DFT results

[r²SCAN] cubic GdCu4In (space group F-43m): shear modulus μ = 55 GPa, E = 142 GPa
[GGA-PBE] HoOs2B2 (space group Fddd): atomic volume = 15 Å3/atom
[r²SCAN] tetragonal ThGe2 (space group I4_1/amd): heat of formation = -0.6 eV/atom
[r2SCAN+rVV10] triclinic RbCuFeF6 (space group P1): mass density = 3.91 g/cm3, E_compound − E_competing phases = 16 meV/atom, cohesive energy = 4.19 eV/atom
[r2SCAN+rVV10] orthorhombic CaGa2Se4 (space group Cccm): atomic volume = 25 Å3/atom [expt.: CaGa2Se4 (Fddd): volume 25.00 Å³/atom (diffraction)]
[r²SCAN] monoclinic Ca2CrRuO6 (space group P2_1/c): mass density = 4.98 g/cm3, cohesive energy = 5.53 eV/atom
[r²SCAN] orthorhombic CrB: shear modulus μ = 234 GPa, E = 545 GPa
[GGA-PBE] orthorhombic CsAuSe (space group Cmcm): mass density = 5.74 g/cm3, E_compound − E_competing phases = -21 meV/atom, cohesive energy = 2.92 eV/atom
[r2SCAN+rVV10] rhombohedral KBS2 (space group R-3c): mass density = 1.97 g/cm3, E_compound − E_competing phases = -43 meV/atom, cohesive energy = 4.36 eV/atom
[r2SCAN+rVV10] rhombohedral Lu2SI2 (space group R-3m): heat of formation = -1.7 eV/atom
[r²SCAN] stannite Cu2HgSnSe4: atomic volume = 25 Å3/atom [expt.: volume 24.25 Å³/atom (diffraction)]
[r²SCAN] monoclinic Eu2NiCuAs2 (space group Pc): heat of formation = -1.0 eV/atom
[GGA-PBEsol] orthorhombic Th3Co (space group Cmcm): mass density = 12.44 g/cm3, DOS(E_F) = 1.10 per eV per atom
[r²SCAN] monoclinic Ba7In2Se6F8 (space group C2/m): net magnetic moment μ = 0.0 μB/atom
[r2SCANh] orthorhombic CaTiN2 (space group Pmmn): net magnetic moment μ = 0.0 μB/atom
[r²SCAN] B2C (space group P4/mmm): atomic volume = 10 Å3/atom